formula	space group	system	functional	remark	result	measured
orthorhombic SnGeSi2O8	Immm	at a pressure of 3 GPa	DFT (PBEsol)	-	static dielectric constant 13.5	-
orthorhombic Al2YLuO6	Imm2	-	AM05	-	electron effective mass 0.78 electron masses	-
orthorhombic Ti3SrCa2O9	Amm2	-4.5% strain along the [100] axis, no transverse cell relaxation	DFT (PBEsol)	-	mean distance to the nearest neighbour 1.964 Å; shortest distance from Ca to its first shell of neighbours 2.392 Å; longest distance from Ca to its first shell of neighbours 2.852 Å	-
HfZr	P-6m2	+3% biaxial strain in the (0001) plane	DFT-LDA	-	density of states within about 0.2 eV of the Fermi level 0.893 states/eV per atom; energy relative to the unstrained cell 19.70 meV/atom; mean in-plane stress, positive in tension 4.872 GPa	-
orthorhombic TaSi	Cmmm	-	r2SCAN+rVV10	-	computed band gap 0.00 eV	-
tetragonal ZrO2	-	-1.2% (110) biaxial strain	DFT (PBE)	without LO-TO splitting	highest zone-center phonon 634 cm⁻¹	unstrained ZrO2 (tetragonal, P42/nmc): highest zone-centre phonon 648 cm⁻¹ (powder, Raman spectroscopy)
rhombohedral ZrAl2SrO6	R32	-	B3LYP	-	computed smallest direct gap 5.401 eV	-
cubic BaTiO3	Pm-3m	-4.5% biaxial strain in the (001) plane	rigid-ion Morse (force field)	without LO-TO splitting	highest zone-center phonon 722 cm⁻¹	unstrained BaTiO3 (P4mm): highest zone-centre phonon 515 cm⁻¹ (single crystal, Raman)
trigonal Al3PAs2	P3m1	lattice fixed to that of Ga3PAs2	r2SCANh	-	computed band gap 2.17 eV	-
monoclinic BiScLi2S4	C2/m	-	MS2	-	electron effective mass 0.98 electron masses	-
orthorhombic VZr	Cmmm	-	DFT (PBE)	not the ground state	magnetic moment 0.49 μB per atom	-
CsYO2	P63/mmc	at 3 GPa	DFT (PBEsol)	-	volume 17.3 Å³ per atom	-